Calculated properties

With r²SCAN, we obtain for K2SiBrI5 [I4mm] (remark: without LO-TO splitting) a highest phonon wavenumber at q = 0 (without LO–TO splitting) of 317 1/cm.

With r²SCAN, we obtain for Cs2SnSe3 [C2/m] an atomic volume of 41.3 A^3/atom. Experimentally, Cs2SnSe3 (C2/m) has a volume of 41.20 Å³/atom (diffraction).

Calculations on TiSiC2 [R3m, rhombohedral] (-2% biaxial strain in the (0001) plane) with r²SCAN (remark: doubtful) yield a direction-averaged hole mass m_h (harmonic mean) of 1.380 m_0.

With GGA-PBE, we obtain for Ba2ZnAsBi [Ima2] a unit-cell edge length a of 6.930 Å, a lattice parameter b of 7.164 Å, a lattice constant c of 14.05 Å, a volumetric mass density of 5.943 g/cm³, an average nearest-neighbour interatomic distance of 2.970 Å and a shortest center-to-vertex distance in the Bi coordination polyhedron of 2.905 Å.

With r²SCAN, we obtain for SnGe3 [P-4m2] (+2% uniaxial strain along [110], other dimensions held) a N(E) within ~0.2 eV of E_F of 0.031 states/eV per atom.

Calculations on LiAgCl2 [P3m1, trigonal] with PET-OMat-S (machine-learned potential) yield an elastic stiffness coefficient c44 of 5.95 GPa.

With r²SCAN, we obtain for moganite (silica) (+2% uniaxial strain along [001]) a unit-cell edge length a of 13.88 Å, a lattice parameter b of 4.855 Å, a lattice constant c of 8.898 Å, a volumetric mass density of 2.587 g/cm³, an average nearest-neighbour interatomic distance of 1.612 Å and a shortest center-to-vertex distance in the Si coordination polyhedron of 1.611 Å. Measurements on unstrained SiO2 (amorphous, fused quartz glass) find a density of 2.2 g/cm³ (293 K).

With r²SCAN, we obtain for IrCoAl4 [P4/mmm, tetragonal] a N(E) within ~0.2 eV of E_F of 0.343 states/eV per atom.

Calculations on HfSnSi2O8 [I-4m2] with r²SCAN yield an electron effective mass m* of 0.45 m_0.

Calculations on Nb3Ge (niobium-germanium) [Pm-3n, cubic] (on the lattice of V3Ge) with rev-vdW-DF2 yield a calculated E_gap of 0.00 eV. In experiments on unstrained Nb3Ge (phase not stated), the band gap is 0 eV (a metal, no gap).

With GGA-PBEsol, we obtain for wurtzite magnesium telluride (+1% biaxial strain in the (0001) plane) an energy relative to the unstrained structure of 1.325 meV per atom and a mean in-plane stress σ_∥ (positive = tensile) of 0.589 GPa.

Calculations on ZrSi3C2Ge2 [Pmm2] with GGA-PBEsol yield a N(E) within ~0.2 eV of E_F of 0.352 states/eV per atom.